Computed values

* YNi2B2C in I4/mmm: optB86b-vdW C33 274 GPa, C44 62.4 GPa, C66 131 GPa [observed: C33 261 GPa (300 K, ultrasound), C44 67 GPa (single crystal, 300 K, ultrasonic time of flight), C66 140 GPa (77 K, ultrasonic phase method)]
* rock-salt HfN: vdW-DF3-opt2 C33 628 GPa, C44 116 GPa, C66 116 GPa [observed: C44 150 GPa (rock salt)]
* γ-Ge3N4: PBE+D3 C33 366 GPa, C44 221 GPa, C66 221 GPa
* Ti3AlC2 in P63/mmc: BLYP C33 267 GPa, C44 103 GPa, C66 127 GPa
* CoS2 in Pa-3: OFR2 C33 221 GPa, C44 77.6 GPa, C66 77.6 GPa
* hP12-WB2: HSE06+D3 C33 816 GPa, C44 275 GPa, C66 263 GPa
* perovskite KNiF3 in Pm-3m: AM05 C33 151 GPa, C44 34.7 GPa, C66 34.7 GPa
* zinc-blende CuCl in F-43m: optB88-vdW C33 58.3 GPa, C44 11.0 GPa, C66 11.0 GPa [observed: C44 14.5 GPa (cubic)]
* 211 MAX phase Ta2AlC: r2SCAN+D3 C33 361 GPa, C44 168 GPa, C66 114 GPa
* BaMn2P2 in I4/mmm: r2SCANh C33 90.8 GPa, C44 24.8 GPa, C66 40.0 GPa
* LaRu4P12 in Im-3: r2SCAN+rVV10 C33 322 GPa, C44 114 GPa, C66 114 GPa
* YAG (Y3Al5O12): PBE C33 300 GPa, C44 105 GPa, C66 105 GPa [observed: C44 115 GPa (garnet, single crystal, 298 K)]